Computed values

Calculations on BaNi3FeO8 (#12) with a Pourbaix diagram (r2SCAN+U, with tabulated energies of ions and oxides) yield a maximum fraction of atoms other than O and H dissolved or released as gas at pH 14 between 0.6 and 1.5 V of 70 %, a Pilling–Bedworth ratio for the O-containing solids formed at the material's least stable point from 0.6 to 1.5 V at pH 14 of 0.2 and a largest thermodynamic driving force for aqueous decomposition at pH 14 over the 0.6 to 1.5 V potential window of 0.31 eV atom⁻¹.

With a Pourbaix diagram (r2SCAN+U, with tabulated energies of ions and oxides), we obtain for CdMn2O4 (#141) a maximum fraction of atoms other than O and H dissolved or released as gas at pH 14 between 0.6 and 1.5 V of 100 %, a Pilling–Bedworth ratio for the O-containing solids formed at the material's least stable point from 0.6 to 1.5 V at pH 14 of 0.0 and a largest thermodynamic driving force for aqueous decomposition at pH 14 over the 0.6 to 1.5 V potential window of 0.31 eV atom⁻¹.

Calculations on Cu2Mn3O8 (#12) with a Pourbaix diagram (r2SCAN+U, with tabulated energies of ions and oxides) yield a maximum fraction of atoms other than O and H dissolved or released as gas at pH 14 between 0.6 and 1.5 V of 100 %, a Pilling–Bedworth ratio for the O-containing solids formed at the material's least stable point from 0.6 to 1.5 V at pH 14 of 0.0 and a largest thermodynamic driving force for aqueous decomposition at pH 14 over the 0.6 to 1.5 V potential window of 0.17 eV atom⁻¹.

Calculations on spinel CdCo2O4 with a Pourbaix diagram (r2SCAN+U, with tabulated energies of ions and oxides) yield a maximum fraction of atoms other than O and H dissolved or released as gas at pH 14 between 0.6 and 1.5 V of 100 %, a Pilling–Bedworth ratio for the O-containing solids formed at the material's least stable point from 0.6 to 1.5 V at pH 14 of 0.0 and a largest thermodynamic driving force for aqueous decomposition at pH 14 over the 0.6 to 1.5 V potential window of 0.05 eV atom⁻¹.

With a Pourbaix diagram (r2SCAN+U, with tabulated energies of ions and oxides), we obtain for MgMnO3 ilmenite a maximum fraction of atoms other than O and H dissolved or released as gas at pH 14 between 0.6 and 1.5 V of 50 %, a Pilling–Bedworth ratio for the O-containing solids formed at the material's least stable point from 0.6 to 1.5 V at pH 14 of 0.8 and a largest thermodynamic driving force for aqueous decomposition at pH 14 over the 0.6 to 1.5 V potential window of 0.11 eV atom⁻¹.

With a Pourbaix diagram (r2SCAN+U, with tabulated energies of ions and oxides), we obtain for Ni4Ta2O9 (#60) a maximum fraction of atoms other than O and H dissolved or released as gas at pH 14 between 0.6 and 1.5 V of 50 %, a Pilling–Bedworth ratio for the O-containing solids formed at the material's least stable point from 0.6 to 1.5 V at pH 14 of 0.8 and a largest thermodynamic driving force for aqueous decomposition at pH 14 over the 0.6 to 1.5 V potential window of 0.10 eV atom⁻¹.